compound & space group & method & remark & result & lab value \\
\hline
Na2AlInSi4O12 & C2 & PBE & - & orientationally averaged electronic relative permittivity εr,∞ 2.955; n_avg (long-wavelength limit, mean over directions) 1.719 & - \\
Na2TaNbO6 & P4/mmm & PBEsol & - & orientationally averaged electronic relative permittivity εr,∞ 5.704; n_avg (long-wavelength limit, mean over directions) 2.388 & - \\
AlAs & - & r2SCAN & - & orientationally averaged electronic relative permittivity εr,∞ 8.219; n_avg (long-wavelength limit, mean over directions) 2.867; refractive index difference ne − no 0.000 & electronic permittivity = 8.16 (sphalerite, extrapolated to high frequency), refractive index = 3.3 (zincblende, at 500 nm) \\
MgZn4S4O & Imm2 & PBEsol & - & orientationally averaged electronic relative permittivity εr,∞ 5.657; n_avg (long-wavelength limit, mean over directions) 2.378 & - \\
TiGe3O8 & Immm & PBE & - & orientationally averaged electronic relative permittivity εr,∞ 5.328; n_avg (long-wavelength limit, mean over directions) 2.308 & - \\
SiGeO4 & C2221 & PBEsol & - & orientationally averaged electronic relative permittivity εr,∞ 2.580; n_avg (long-wavelength limit, mean over directions) 1.606 & - \\
InGaO3 & R3c & PBEsol & - & orientationally averaged electronic relative permittivity εr,∞ 4.783; n_avg (long-wavelength limit, mean over directions) 2.187 & - \\
SnGe2N4 & P21/m & PBEsol & doubtful & orientationally averaged electronic relative permittivity εr,∞ 5.732 & - \\
defect chalcopyrite CdIn2Se4 & - & PBEsol & doubtful & orientationally averaged electronic relative permittivity εr,∞ 8.142; n_avg (long-wavelength limit, mean over directions) 2.853 & - \\
Mg3Zn2CdS3Se3 & Cm & PBE & - & orientationally averaged electronic relative permittivity εr,∞ 5.392; n_avg (long-wavelength limit, mean over directions) 2.322 & - \\
Zr2TiSiO8 & I-4m2 & PBE & - & orientationally averaged electronic relative permittivity εr,∞ 4.696; n_avg (long-wavelength limit, mean over directions) 2.167; refractive index difference ne − no 0.148 & - \\
Li2TaNbO6 & R-3 & PBEsol & - & orientationally averaged electronic relative permittivity εr,∞ 5.906; n_avg (long-wavelength limit, mean over directions) 2.430; refractive index difference ne − no 0.110 & - \\
KH2P & P21/m & PBE & - & orientationally averaged electronic relative permittivity εr,∞ 3.180; n_avg (long-wavelength limit, mean over directions) 1.783 & - \\
SnSi3C4 & P-43m & PBEsol & - & orientationally averaged electronic relative permittivity εr,∞ 8.021; n_avg (long-wavelength limit, mean over directions) 2.832; refractive index difference ne − no 0.000 & - \\
Ba4TeS3 & Pm-3m & PBEsol & - & orientationally averaged electronic relative permittivity εr,∞ 5.368; n_avg (long-wavelength limit, mean over directions) 2.317; refractive index difference ne − no 0.000 & - \\
BaPbTiSnO6 & F-43m & PBE & - & orientationally averaged electronic relative permittivity εr,∞ 6.242; n_avg (long-wavelength limit, mean over directions) 2.498; refractive index difference ne − no 0.000 & - \\
Na5LiCl4Br2 & C2 & PBEsol & - & orientationally averaged electronic relative permittivity εr,∞ 2.761; n_avg (long-wavelength limit, mean over directions) 1.661 & - \\
CdSnO3 & C2/m & PBE & doubtful & orientationally averaged electronic relative permittivity εr,∞ 4.859; n_avg (long-wavelength limit, mean over directions) 2.204 & - \\
scheelite-type BaWO4 & I41/a & PBEsol & - & orientationally averaged electronic relative permittivity εr,∞ 3.574; n_avg (long-wavelength limit, mean over directions) 1.891; refractive index difference ne − no 0.004 & refractive index = 1.84 \\
Al2CS & P3m1 & PBE & - & orientationally averaged electronic relative permittivity εr,∞ 7.113; n_avg (long-wavelength limit, mean over directions) 2.667; refractive index difference ne − no 0.184 & - \\
KCl & - & PBE & - & orientationally averaged electronic relative permittivity εr,∞ 2.285; n_avg (long-wavelength limit, mean over directions) 1.512; refractive index difference ne − no 0.000 & electronic permittivity = 2.13 (NaCl type), refractive index = 1.49 (at 1064 nm) \\
NaLi3F4 & Pm-3m & PBEsol & - & orientationally averaged electronic relative permittivity εr,∞ 2.006; n_avg (long-wavelength limit, mean over directions) 1.416; refractive index difference ne − no 0.000 & - \\
HfZr3O8 & P-4m2 & PBEsol & - & orientationally averaged electronic relative permittivity εr,∞ 5.455 & - \\
CsRbPtCl3Br3 & R3m & r2SCAN+D3(BJ) & - & orientationally averaged electronic relative permittivity εr,∞ 3.112 & - \\